GGA-PBEsol gives monoclinic ZnWO₄ in P2/c, monoclinic (-0.75% uniaxial strain along [100]) a lattice constant a of 4.636 Å, a lattice constant b of 5.734 Å, a lattice constant c of 4.937 Å, a density of 7.926 g/cm³, a mean distance to the nearest neighbour of 1.880 Å and a shortest distance from Zn to its first shell of neighbours of 2.033 Å. Measurements on ZnWO4 (wolframite, P2/c) find a = 4.68, b = 5.712, c = 4.933 Å (powder x-ray diffraction, on the paper's own axes). Measurements on unstrained ZnWO4 (P2/c) find a density of 7.87 g/cm³. r²SCAN predicts that monoclinic Ti₂V₂CN in C2/m, monoclinic (-0.5% biaxial strain in the (001) plane) has a lattice constant a of 9.047 Å, a lattice constant b of 6.810 Å, a lattice constant c of 5.990 Å, a density of 5.323 g/cm³, a mean distance to the nearest neighbour of 2.015 Å and a shortest distance from N to its first shell of neighbours of 1.988 Å. GGA-PBE gives monoclinic ordered Hf₀.₅Ti₀.₅O₂ in P2/c, monoclinic a lattice constant a of 4.772 Å, a lattice constant b of 5.617 Å, a lattice constant c of 5.080 Å, a density of 7.087 g/cm³, a mean distance to the nearest neighbour of 1.944 Å and a β of the conventional cell of 92.28 °. In the lab, Hf0.5Ti0.5O2 (Pbcn) shows a density of 7.21 g/cm³. rev-vdW-DF2 gives hexagonal TaWSe₂Te₂ in P-6m2, hexagonal (at 6 GPa) a lattice constant a of 3.410 Å, a lattice constant c of 12.71 Å, a density of 10.10 g/cm³, a mean distance to the nearest neighbour of 2.645 Å, a shortest distance from Te to its first shell of neighbours of 2.705 Å and a longest distance from Te to its first shell of neighbours of 2.705 Å. PBE+U gives orthorhombic CoMnNiO₄ in Imma, orthorhombic a lattice constant a of 5.881 Å, a lattice constant b of 5.906 Å and a lattice constant c of 8.476 Å. GGA-PBEsol predicts that monoclinic ordered Ga₂Sb₀.₅P₁.₅As in Cm, monoclinic (+2% biaxial strain in the (001) plane) has a lattice constant a of 13.00 Å, a lattice constant b of 4.028 Å, a lattice constant c of 10.29 Å, a density of 4.611 g/cm³, a mean distance to the nearest neighbour of 2.420 Å and a shortest distance from Ga to its first shell of neighbours of 2.363 Å. GGA-PBEsol gives trigonal BaCd₂Sb₂ in P-3m1, trigonal a lattice constant a of 4.771 Å, a lattice constant c of 7.975 Å, a density of 6.397 g/cm³ and a mean distance to the nearest neighbour of 2.995 Å. As measured, it has a = 4.77, c = 8.08 Å (single crystal, single-crystal X-ray diffraction). GGA-PBE gives trigonal LaYAl₂O₆ in P-3m1, trigonal a lattice constant a of 3.608 Å, a lattice constant c of 11.41 Å, a density of 4.876 g/cm³ and a mean distance to the nearest neighbour of 1.959 Å. GGA-PBEsol predicts that tetragonal Fe₂CoNi in P4/mmm, tetragonal (at 2.5 GPa) has a lattice constant a of 2.874 Å, a lattice constant c of 15.76 Å, a density of 8.773 g/cm³, a mean distance to the nearest neighbour of 2.416 Å, a shortest distance from Fe to its first shell of neighbours of 2.404 Å and a longest distance from Fe to its first shell of neighbours of 2.874 Å. r2SCAN+rVV10 predicts that tetragonal CuSn₃O₄ in P4mm, tetragonal (at 6 GPa) has a lattice constant a of 3.755 Å, a lattice constant c of 8.239 Å, a density of 6.912 g/cm³, a mean distance to the nearest neighbour of 2.093 Å, a shortest distance from O to its first shell of neighbours of 1.921 Å and a longest distance from O to its first shell of neighbours of 2.214 Å. PBE+U predicts that K2CoC2O6 in Fdd2 has a lattice constant a of 11.87 Å, a lattice constant b of 17.38 Å and a lattice constant c of 6.657 Å. GGA-PBE gives trigonal ordered Mg₀.₂₅Cd₀.₅Zn₀.₂₅O in P3m1, trigonal a lattice constant a of 3.438 Å, a lattice constant c of 11.37 Å, a density of 5.399 g/cm³ and a mean distance to the nearest neighbour of 2.047 Å. PBE+U predicts that trigonal Mn₂Fe₂Ta₂O₉ in P-3c1, trigonal has a lattice constant a of 5.364 Å and a lattice constant c of 14.29 Å. DFT-LDA gives rhombohedral Al₂CS in R3m, rhombohedral a lattice constant a of 3.409 Å, a lattice constant c of 17.87 Å, a density of 2.715 g/cm³, a mean distance to the nearest neighbour of 2.019 Å, a shortest distance from C to its first shell of neighbours of 1.889 Å and a longest distance from C to its first shell of neighbours of 2.002 Å. PBE+U predicts that cubic Eu₄CoIn in F-43m, cubic has a lattice constant a of 14.57 Å. GGA-PBE gives tetragonal BaPbTiSnO₆ in P4₂/mmc, tetragonal a lattice constant a of 5.759 Å, a lattice constant c of 8.148 Å, a density of 7.460 g/cm³, a mean distance to the nearest neighbour of 2.174 Å, a shortest distance from Ti to its first shell of neighbours of 1.985 Å and a longest distance from Ti to its first shell of neighbours of 1.986 Å. GGA-PBEsol predicts that tetragonal ordered Ta₀.₅Nb₀.₅Co₃ in P4/mmm, tetragonal has a lattice constant a of 3.585 Å, a lattice constant c of 7.170 Å, a density of 11.31 g/cm³ and a mean distance to the nearest neighbour of 2.534 Å. GGA-PBEsol predicts that rhombohedral PbSc₂ZrO₆ in R32, rhombohedral (at 12 GPa) has a lattice constant a of 5.561 Å, a lattice constant c of 13.19 Å, a density of 6.833 g/cm³, a mean distance to the nearest neighbour of 2.028 Å, a shortest distance from Sc to its first shell of neighbours of 1.997 Å and a longest distance from Sc to its first shell of neighbours of 2.096 Å. GGA-PBE gives C11b NbSi₂ a lattice constant a of 3.283 Å, a lattice constant c of 8.258 Å, a density of 5.561 g/cm³ and a mean distance to the nearest neighbour of 2.692 Å. In experiments on NbSi2 (hexagonal, P6222), the density is 5.45 g/cm³. GGA-PBE gives orthorhombic ScNi₅Al₇ in Imm2, orthorhombic a lattice constant a of 4.961 Å, a lattice constant b of 8.552 Å and a lattice constant c of 8.380 Å. GGA-PBEsol gives monoclinic Pd₂NiPtGe₄ in Pm, monoclinic (-1.6% biaxial strain in the (001) plane) a lattice constant a of 5.519 Å, a lattice constant b of 3.527 Å, a lattice constant c of 6.194 Å, a density of 10.43 g/cm³, a mean distance to the nearest neighbour of 2.428 Å and a shortest distance from Pt to its first shell of neighbours of 2.514 Å. PBE+U predicts that NaLi5Mn3F18 in C2 has a lattice constant a of 14.95 Å, a lattice constant b of 8.668 Å, a lattice constant c of 4.816 Å and a β of the conventional cell of 91.20 °. GGA-PBE predicts that rhombohedral Ti₂CAl in R-3m, rhombohedral (at 2 GPa) has a lattice constant a of 3.054 Å, a lattice constant c of 20.58 Å, a density of 4.038 g/cm³, a mean distance to the nearest neighbour of 2.299 Å and a mean distance from the Al site to its 12 nearest neighbours of 2.970 Å. Experiment gives Ti2CAl (P63/mmc) at ambient pressure a density of 4.11 g/cm³. r²SCAN predicts that cubic Ca₂AlBiO₆ in Fm-3m, cubic (at 6 GPa) has a lattice constant a of 7.749 Å, a density of 5.883 g/cm³, a mean distance to the nearest neighbour of 2.047 Å and a mean distance from the Ca site to its 12 nearest neighbours of 2.741 Å.